{"formula": "ZnYNaF6", "sg": "R3", "xc": "DFT (PBE)", "net spin moment [Bohr magnetons per atom]": 0.00}
{"formula": "Tl2S", "sg": "P-3m1", "xc": "r²SCAN+rVV10", "theoretical density [g/cc]": 8.13, "energy relative to the most stable decomposition products [meV atom⁻¹]": 18, "cohesive energy [eV/atom]": 2.99, "density of states at the Fermi level [per eV per atom]": 0.06, "measured": "Tl2S (R-3): cohesive energy = 2.52 eV per atom (heats of formation); Tl2S (hexagonal, R-3): density = 8 g/cm³"}
{"formula": "PaCu3Te4", "sg": "P-43m", "xc": "r2SCAN meta-GGA", "ΔE_f [eV/atom]": -0.29}
{"formula": "ReGd2O5", "sg": "I4/m", "xc": "r2SCAN meta-GGA", "largest atomic magnetic moment [μ_B]": 6.86, "magnetisation μ_0M [T]": 0.00, "energy advantage of parallel spin alignment over the best alternative arrangement [meV per magnetic atom]": -2}
{"formula": "CrFeO4", "sg": "I41md", "xc": "r²SCAN+U", "remark": "the magnetic order is undecided", "largest atomic magnetic moment [μ_B]": 3.63, "magnetisation μ_0M [T]": 1.21, "magnitude of the spin polarization at the Fermi level [%]": 100, "energy advantage of parallel spin alignment over the best alternative arrangement [meV per magnetic atom]": 2.1}
{"formula": "CrMnF4", "sg": "I4/mcm", "xc": "r2SCAN meta-GGA", "ΔE_f [eV/atom]": -2.79}
{"formula": "CrCs2P2", "sg": "P-1", "xc": "HSE06+D3", "net spin moment [Bohr magnetons per atom]": 0.40}
{"formula": "Ni2SiO4 spinel", "xc": "r2SCAN meta-GGA", "conduction band edge spin splitting [eV]": 0.00}
{"formula": "Bi2CaTe2Se2", "sg": "R-3m", "xc": "rev-vdW-DF2", "volume per atom [Å³/atom]": 31.5}
{"formula": "AuFeF6", "sg": "I4/m", "xc": "r²SCAN+U", "ΔE_f [eV/atom]": -1.79}
{"formula": "EuGd2O4", "sg": "Cmcm", "xc": "DFT (PBE)", "theoretical density [g/cc]": 8.16, "energy relative to the most stable decomposition products [meV atom⁻¹]": 52, "cohesive energy [eV/atom]": 6.33, "density of states at the Fermi level [per eV per atom]": 0.26}
{"formula": "Li3MnSb2", "sg": "I-42d", "xc": "r2SCAN meta-GGA", "volume per atom [Å³/atom]": 22.5}
{"formula": "Ir3LaB2", "sg": "P6/mmm", "xc": "the RPA on formation and cohesion (on PBEsol's orbitals)", "RPA energy of formation ΔE_f [eV/atom]": -0.63}
{"formula": "TaV3B4", "sg": "Pmm2", "xc": "DFT (PBE)", "volume per atom [Å³/atom]": 9.7}
{"formula": "MnOBr", "sg": "P21/m", "xc": "r²SCAN+rVV10", "largest atomic magnetic moment [μ_B]": 3.23, "magnetisation μ_0M [T]": 0.00, "energy advantage of parallel spin alignment over the best alternative arrangement [meV per magnetic atom]": -38}
{"formula": "Ru3Gd2Ge5", "sg": "Ibam", "xc": "r2SCAN meta-GGA", "ΔE_f [eV/atom]": -0.66}
{"formula": "Ag2Rb2F13", "sg": "C2", "xc": "r2SCAN meta-GGA", "ΔE_f [eV/atom]": -1.38}
{"formula": "USbS", "sg": "P4/nmm", "xc": "DFT (PBEsol)", "theoretical density [g/cc]": 9.91, "density of states at the Fermi level [per eV per atom]": 1.98}
{"formula": "GeBrCl", "sg": "R-3", "xc": "r²SCAN+rVV10", "theoretical density [g/cc]": 2.97, "cohesive energy [eV/atom]": 3.00}
{"formula": "VSr2I6", "sg": "R-3", "xc": "DFT (PBE)", "ΔE_f [eV/atom]": -1.28}
{"formula": "Mn4Mg3CaO12", "sg": "Im-3", "xc": "r²SCAN+U", "largest atomic magnetic moment [μ_B]": 2.54, "magnetisation μ_0M [T]": 0.00, "energy advantage of parallel spin alignment over the best alternative arrangement [meV per magnetic atom]": -11}
{"formula": "MnO2", "sg": "Pbcn", "xc": "r2SCAN meta-GGA", "largest atomic magnetic moment [μ_B]": 2.37, "magnetisation μ_0M [T]": 0.00, "energy advantage of parallel spin alignment over the best alternative arrangement [meV per magnetic atom]": -47, "measured": "MnO2 (P42/mnm): ordered moment = 2.34 μB (for Mn)"}
{"formula": "InBa2SbSe5", "sg": "Cmc21", "xc": "r²SCAN+rVV10", "net spin moment [Bohr magnetons per atom]": 0.00}
{"formula": "Mn2CuTlTe4", "sg": "Imm2", "xc": "r²SCAN+rVV10", "volume per atom [Å³/atom]": 26.2}
{"formula": "SrP4O11", "sg": "C2", "xc": "r2SCAN meta-GGA", "volume per atom [Å³/atom]": 14.9}
{"formula": "CuBr3", "sg": "P-1", "xc": "rev-vdW-DF2", "net spin moment [Bohr magnetons per atom]": 0.00}
{"formula": "half-Heusler PtTiGe", "sg": "F-43m", "xc": "PBE0", "net spin moment [Bohr magnetons per atom]": 0.00}
{"formula": "TaK2Cl6", "sg": "Fm-3m", "xc": "DFT (PBE)", "ΔE_f [eV/atom]": -1.65, "measured": "formation enthalpy = -1684 kJ/mol (powder, 298.15 K, National Bureau of Standards evaluation of thermochemical measurements)"}
{"formula": "NbNiB2", "sg": "Pnma", "xc": "DFT (PBE)", "ΔE_f [eV/atom]": -0.40}
{"formula": "KBH4", "sg": "Fm-3m", "xc": "HSE06 hybrid DFT", "calculated direct band gap [eV]": 6.67}
{"formula": "InAu2BSe4", "sg": "I222", "xc": "r²SCAN+rVV10", "volume per atom [Å³/atom]": 23.1}
{"formula": "IrMn3Si", "sg": "P213", "xc": "r2SCAN meta-GGA", "largest atomic magnetic moment [μ_B]": 3.78, "magnetisation μ_0M [T]": 0.57, "magnitude of the spin polarization at the Fermi level [%]": 27, "energy advantage of parallel spin alignment over the best alternative arrangement [meV per magnetic atom]": -82, "measured": "ordered moment = 2.92 μB (for Mn, 5 K, powder neutron diffraction)"}